Simulation summary

| Formula | Symmetry | Functional | Result | measured |
|---|---|---|---|---|
| FeAsO4 | I-4 | HSE06 | sizes of the largest moments within atomic spheres (Fe) 3.88 μB; sizes of the largest moments within atomic spheres (O) 0.12 μB | FeAsO4 (P21/c): ordered moment = 4.01 μB (for Fe, 4.2 K, time-of-flight neutron powder diffraction) |
| K2Cd2F7 | Cmmm | HSE06 | sizes of the largest moments within atomic spheres (F) 0.23 μB | - |
| MnRh2TeO8 | P2/m | HSE06 | sizes of the largest moments within atomic spheres (Mn) 3.27 μB; sizes of the largest moments within atomic spheres (O) 0.16 μB; sizes of the largest moments within atomic spheres (Rh) 0.16 μB | - |
| CuMnAm2O6 | P21/c | HSE06 | sizes of the largest moments within atomic spheres (Am) 5.38 μB; sizes of the largest moments within atomic spheres (Mn) 2.70 μB; sizes of the largest moments within atomic spheres (Cu) 0.76 μB | - |